Calculated properties

According to r2SCAN+D3(BJ), Mo₃TaS₈ [P-6m2] (-1% isotropic strain within the (0001) plane) has a volume per atom of 18.0 Å3/atom.
At the rVV10 level, cubic Laves phase Cu₂Mg shows a volume per atom of 14.7 Å3/atom. In the lab, it shows a volume of 14.42 Å³/atom (diffraction).
At the PBEsol level, CdGeAs₄P₂ [P-6m2] (under 3 GPa pressure) shows a volume per atom of 18.0 Å3/atom.
According to LDA, NbTiGe2 [Cmmm] has a volume per atom of 15.6 Å3/atom.
At the PBEsol level, ordered AlP₀.₅As₀.₅ [P-4m2] shows a volume per atom of 21.7 Å3/atom.
At the GFN1-xTB (tight binding) level, NiCoSi₄ [R-3m] shows a volume per atom of 14.2 Å3/atom.
According to GFN1-xTB (tight binding), WSSe [P-3m1] has a volume per atom of 17.9 Å3/atom.
At the MACE-MPA-0+D3(BJ) (machine-learned potential) level, SnCdCe₂O₆ [R3] shows a volume per atom of 15.4 Å3/atom.
At the PBEsol level, SnZrCaPbO₆ [F-43m] shows a volume per atom of 13.6 Å3/atom.
According to PET-OMat-S (machine-learned potential), Al₅Ga₃N₃As₅ [Cm] has a volume per atom of 19.0 Å3/atom.
At the PET-MAD-S 1.6 (machine-learned potential) level, α-rubidium tetrafluoroaluminate [P4/mbm] shows a volume per atom of 13.7 Å3/atom. Measurements on it find a volume of 13.74 Å³/atom (diffraction).
At the PBEsol level, orthorhombic CZSiS shows a volume per atom of 17.7 Å3/atom. As measured, it has a volume of 18.26 Å³/atom (296 K, diffraction).
According to PBE, InLi₂La [Fm-3m] (under 2 GPa pressure) has a volume per atom of 21.8 Å3/atom.
According to r2SCAN, PtPdNiSi6 [Imm2] has a volume per atom of 15.0 Å3/atom.
At the r2SCAN level, MnCo3 [Pm-3m] (remark: doubtful) shows a volume per atom of 11.7 Å3/atom.
According to rigid-ion Morse (force field), double perovskite TiCa₂SiO₆ (under uniaxial strain of +1.2% in the [001] direction) has a volume per atom of 10.5 Å3/atom. Measurements on unstrained TiCa2SiO6 (Fm-3m) find a volume of 10.17 Å³/atom (diffraction).
At the PBE level, AlInPSb [Pmm2] shows a volume per atom of 27.8 Å3/atom.
At the rev-vdW-DF2 level, 3R-gallium monoselenide (+2.4% isotropic strain within the (0001) plane) shows a volume per atom of 25.7 Å3/atom. In the lab, unstrained GaSe (P63/mmc) shows a volume of 24.13 Å³/atom (diffraction).
According to rigid-ion Morse (force field), TiZrCa₂O₆ [P4/mmm] has a volume per atom of 12.7 Å3/atom.
At the SevenNet-0+D3(BJ) (machine-learned potential) level, Ga₃In₅Se₅S₃ [Pm] (+3% isotropic strain within the (001) plane) shows a volume per atom of 27.7 Å3/atom.
At the PBEsol level, NiCo [Pm-3m] shows a volume per atom of 10.5 Å3/atom.
At the PET-MAD-S 1.6 (machine-learned potential) level, TiTaCAl [R3m] shows a volume per atom of 14.0 Å3/atom.
At the PBE+D3 level, silver monochloride [P6₃mc] (remark: doubtful: it relaxed to a cell whose proportions differ from the given one's by over 8%) shows a volume per atom of 25.7 Å3/atom. As measured, AgCl (Fm-3m) has a volume of 21.33 Å³/atom (diffraction).
According to SevenNet-0 (machine-learned potential), InScSiGeO₇ [P1] has a volume per atom of 12.7 Å3/atom.